Simulation summary

tetragonal BeCN2 [I-4m2]; PET-OMat-S (machine-learned potential); volume: 9.6 Å³ per atom
AlInGa2As3Sb [Amm2]; OFR2; volume: 25.3 Å³ per atom
rhombohedral RhNaSe2 [R-3m]; DFT-LDA; volume: 19.4 Å³ per atom
hcp Cu [P63/mmc]; TM; volume: 11.3 Å³ per atom; vs expt.: Cu (Fm-3m): volume 11.49 Å³/atom (180 K, diffraction)